Simulation summary

PBE gives wurtzite gallium phosphide a calculated minimum direct band gap of 1.547 eV. As measured, GaP (P63mc) has a band gap of 2.19 eV (nanostructure, film, 10 K, photoluminescence excitation).
WC gives MgCd2ZnSe4 (I-4) (+2.4% biaxial strain in the (001) plane, other dimensions held) a harmonic mean of the directional hole effective masses of 0.243 m0.
PET-MAD-S 1.6 (machine-learned potential) predicts that Mg4STe3 (P-4m2) has a polycrystalline shear modulus in the Voigt-Reuss-Hill approximation of 14.20 GPa, an E_VRH of 38.02 GPa, a C11 of 62.67 GPa, a C12 of 21.70 GPa, a C13 of 33.83 GPa and a C33 of 49.70 GPa.
SevenNet-0 (machine-learned potential) gives cubic MnNi6Pt (#225) (+1.2% equibiaxial strain in (111)) a mean atomic volume of 12 Å³ per atom.
SevenNet-l3i5 (machine-learned potential) gives orthorhombic HfNb2O8V (#65) (+1.6% uniaxial strain parallel to [001]) a mean atomic volume of 12 Å³ per atom.
vdW-DF-cx predicts that trigonal GeInSSc (#156) (remark: without LO-TO splitting) has an ω_max(Γ) of 277 1/cm.
MACE-MPA-0 (machine-learned potential) gives ZnHg3SeTe3 (P4/mmm) a heat of formation of -0.1 eV atom⁻¹.
r2SCAN+rVV10 gives orthorhombic AlGa2N3 (#42) a mean atomic volume of 12 Å³ per atom.
mBJ gives orthorhombic manganese silicon nitride (MnSiN2) (#33) (spin polarization neglected) a calculated energy band gap of 0.0 eV. When MnSiN2 (Pna21) is measured, the band gap is 3.5 eV (powder, diffuse reflectance).
PBE predicts that tetragonal Cu2GaMnSe4 (#82) has a net magnetic moment μ of 0.5 μB/atom.
MS2 gives hexagonal carbon dioxide (CO2) (#181) (remark: doubtful: it includes the strain energy of another functional's geometry) a heat of formation of -0.6 eV atom⁻¹.
LDA gives trigonal tellurium (#152) (+2.4% [1-100] uniaxial strain, lateral dimensions fixed) a lowest zone-center optical phonon frequency (negative if imaginary) of 78.30 1/cm.